* C$_7$H$_8$O$_2$Te (P$\bar{1}$, No. 2): HSE06+D3(BJ) electron effective mass m* 2.15 m0
* CaCu$_3$O$_4$ (Cmmm, No. 65): WC (remark: doubtful: it includes the strain energy of another functional's geometry) formation energy from the elements -1.17 eV per atom
* Y$_6$As$_2$Sb$_3$Bi (C2/m, No. 12): hybrid DFT (HSE06) calculated E$_g$ 0.00 eV
* Rb$_2$KAg$_3$Bi$_2$ (R$\bar{3}$m, No. 166): hybrid DFT (HSE06) (remark: doubtful: it includes the strain energy of another functional's geometry) formation energy from the elements -0.31 eV per atom
* CrCo$_3$ (Pmmn, No. 59), cell parameters taken from CrRu$_3$: DFT-PBEsol (remark: doubtful) mean nearest-neighbour distance 2.585 angstrom, Co-site bond length averaged over the 12 nearest neighbours 2.628 angstrom
* Au$_2$Ga (Fm$\bar{3}$m, No. 225): DFT (r2SCAN) cell volume per atom 18.8 Å3/atom; vs measured: Au2Ga (Cmc21): volume = 16.81 Å³/atom (diffraction)
* KNa$_2$YCl$_6$ (R3, No. 146), ε$_{biax}$ = +3% in the (0001) plane: DFT (r2SCAN) calculated E$_g$ 5.87 eV
* WSnO$_4$ (Pnna, No. 52): DFT (r2SCAN) electron effective mass m* 2.63 m0